Calculated properties

* BiBr (P3̄m1, No. 164): HSE06 with spin-orbit coupling theoretical band gap 0.96 eV; vs measured: BiBr (C2/m): band gap = 0.26 eV (4.2 K, scanning tunnelling spectroscopy away from step edges)
* TiIrF₅ (P1̄, No. 2): r²SCAN+U+rVV10 formation energy -2.76 eV per atom
* LiRhS2 (R-3m): r²SCANh volume 15.8 Å³ per atom
* TiMo₃Sn₂ (C2/m, No. 12): r²SCAN magnetic moment 0.00 μB per atom